HSE06 predicts that Ga2SiF6 (space group P-3m1) has a calculated least direct gap of 5.69 eV and a calculated band gap with spin-orbit coupling of 5.67 eV.
HSE06 gives GeSi₂O₆ (space group #5) a calculated least direct gap of 6.98 eV.
HSE06 predicts that InHg₂LiTe₄ (space group #121) has a calculated least direct gap of 1.21 eV.
HSE06 gives Ir₂HgS₄ (space group #227) a calculated least direct gap of 2.00 eV and a calculated band gap with spin-orbit coupling of 1.79 eV.
r2SCAN gives LiMnO4 (space group Cmcm) a calculated least direct gap of 1.72 eV.
r2SCAN+rVV10 predicts that HfBa₂Te₂Se₂ (space group #55) has a calculated least direct gap of 1.04 eV.
HSE06 predicts that CaGeSiO5 (space group C2/c) has a calculated least direct gap of 5.87 eV, a density of 4.23 g/cm³ and an energy above competing phases of 9 meV/atom.
HSE06 gives CsCl-type KH (space group Pm-3m) a calculated least direct gap of 4.71 eV.
HSE06 predicts that HgPO3Br (space group P21) has a calculated least direct gap of 3.61 eV.
HSE06 predicts that Na2PoTe (space group Cmcm) has a calculated least direct gap of 1.88 eV.
In experiments on ZnS (P63mc), the band gap is 3.91 eV (2H, 2 K, gap at Gamma) and the density is 4.09 g/cm³ (wurtzite 2H, X-ray density). HSE06 predicts that wurtzite ZnS (space group P63mc) has a calculated least direct gap of 3.35 eV, a density of 4.05 g/cm³ and an energy above competing phases of -603 meV/atom.
r2SCAN+rVV10 gives KNaSe2S (space group P21) a calculated least direct gap of 1.42 eV.
HSE06 gives WCdBa₂O₆ (space group #12) a calculated least direct gap of 4.84 eV, a density of 7.61 g/cm³ and an energy above competing phases of -29 meV/atom.
HSE06 predicts that YCsS₂ (space group #194) has a calculated least direct gap of 3.83 eV.
rev-vdW-DF2 gives BiCsF₄ (space group #36) a calculated least direct gap of 3.74 eV.
HSE06 gives K₂TeI₂Cl₄ (space group #12) a calculated least direct gap of 2.83 eV.
Experimentally, YCuOSe (P4/nmm) has an optical gap of 2.58 eV (polycrystal, bulk sample). LDA gives YCuOSe (space group P4/nmm) a calculated least direct gap of 1.42 eV.
HSE06 predicts that Hg2MoO4·H2O (space group P1) has a calculated least direct gap of 3.58 eV.
r2SCAN+rVV10 predicts that TlCuThTe2Se (space group Cmcm) has a calculated least direct gap of 1.49 eV.
r2SCAN predicts that La₂NBr₃ (space group #72) has a calculated least direct gap of 3.54 eV.
Experiment gives MnBr2 (P-3m1) a band gap of 4.4 eV (film, 1 layer, 1.7 K, scanning tunnelling spectroscopy). r2SCAN+U gives manganese(II) bromide (space group #164) a calculated least direct gap of 3.74 eV.
r2SCAN+rVV10 predicts that rubidium cadmium bromide (space group #62) has a calculated least direct gap of 3.54 eV.
HSE06 gives Rh3SBr7 (space group P3m1) a calculated least direct gap of 2.18 eV.
HSE06 predicts that Bi2CdS4 (space group C2/m) has a calculated least direct gap of 2.23 eV.
HSE06 predicts that NdTlTe₂ (space group #166) (remark: 4f levels left out) has a calculated least direct gap of 1.82 eV.
HSE06 predicts that Na₂Ba₄O₆ (space group #160) has a calculated least direct gap of 3.67 eV.
r2SCAN predicts that CaY2CBr4 (space group P-3m1) has a calculated least direct gap of 1.38 eV.
HSE06 predicts that Na₂KHS₂ (space group #186) has a calculated least direct gap of 3.52 eV.
r2SCAN gives ZrCs₄Te₃Se (space group #62) a calculated least direct gap of 2.68 eV.
HSE06 predicts that SnOBr₂ (space group #71) has a calculated least direct gap of 2.43 eV.
r2SCAN+D4 predicts that Bi₄BrCl₃ (space group #8) has a calculated least direct gap of 0.91 eV.
HSE06 predicts that SrPbC₂O₆ (space group #160) has a calculated least direct gap of 4.99 eV and a calculated band gap with spin-orbit coupling of 4.59 eV.